Calculated properties

Th2La4C3 (P-3m1), (0001) surface | r2SCAN+rVV10 | surface energy γ: 0.64 J m⁻²
Y3Ni2B2N3 (I4/mmm), (001) surface | RPBE | DFT-RPBE adsorption energy E_ads of H: 0.24 eV
chalcopyrite magnesium silicon arsenide | r2SCAN meta-GGA | heat of formation: -0.42 eV atom⁻¹
K4Li2BiSb (Amm2), (010) surface | HSE06, with the vacuum from r2SCAN+rVV10 | HSE06 ionization potential of the most stable surface: 2.61 eV | electron affinity χ calculated with HSE06: 1.26 eV
Eu2NF2 (P3m1) | r2SCAN meta-GGA | heat of formation: -2.79 eV atom⁻¹
InAs(110) + 1 O + 1 Si (structure 556518) | PBEsol | E − E_initial: -0.76 eV
Al4Th (I4/mmm) | r2SCAN meta-GGA | heat of formation: -0.28 eV atom⁻¹
Rb2PtI6 (Fm-3m) | HSE06 hybrid DFT | computed direct band gap: 1.05 eV [expt.: band gap 1.33 eV (powder)]